First-principles data

crystal	symmetry	system	theory	result	experimental value
NiPtCoRu	Pmm2, #25	-	r2SCAN	magnetization M 0.42 μB/atom	-
stishovite (silica)	P4₂/mnm, #136	-	r2SCAN	calculated minimum direct band gap 5.709 eV	optical gap = 8.75 eV (single crystal, 290 K, optical absorption threshold)
ordered Sn₀.₃₇₅Ge₀.₆₂₅	P3m1, #156	biaxial ε_∥ = +1%, (0001) plane	GFN1-xTB (tight binding)	volume per atom 27.7 A^3/atom	-
CdSnO3	R32	on the lattice of ZnSnO3	r2SCAN	CBM effective mass 0.24 m0	-
In₂NP	P4̄m2, #115	-	PBE+D3(BJ)	minimum optical phonon frequency ω_min at the Γ point (imaginary modes negative) 83.23 cm^-1	-
Mg5Zn3S4Se4	Cm	on the lattice of Cd5Zn3S4Se4	revTPSS	CBM effective mass 0.19 m0	-
wurtzite aluminum arsenide	-	-	PBE+D3(BJ)	volume per atom 22.8 A^3/atom	AlAs (F-43m): volume = 22.67 Å³/atom (diffraction)
VF2	P42/mnm	-	RPBE	magnetization M 1.00 μB/atom	-